Computed values

compound & symmetry & theory & result & experiment \\
\hline
Pt₂CuAg₅O₈ & C2/m & r2SCANh & calculated E_gap 1.03 eV & - \\
TlMg(CO3)2 & R-3 & r2SCAN meta-GGA & V/N 11.3 A^3/atom & - \\
KNbF6 & Cmcm & DFT (PBE) & V/N 27.5 A^3/atom & KNbF6 (P-4c2): volume = 16.85 Å³/atom (diffraction) \\
Cs₄Sb₂S₅ & C2 & r2SCAN meta-GGA & total magnetic moment per atom 0.00 μB/atom & - \\
ScW2Re3B4 & Pmmm & r2SCAN meta-GGA & mass density 14.71 g cm⁻³; cohesive energy (E_coh) 7.05 eV atom⁻¹; total DOS at the Fermi energy 0.48 per eV per atom & - \\
PtY₂As & Cmcm & r2SCAN+rVV10 & total magnetic moment per atom 0.00 μB/atom & - \\
Ti₃Eu₂Na₂O₁₀ & I4/mmm & the free ion's multiplets & theoretical free-ion effective moment per f ion at 300 K 3.1 μB & - \\
Ta4CoBe & P4/mcc & r2SCAN meta-GGA & K_0 212 GPa & - \\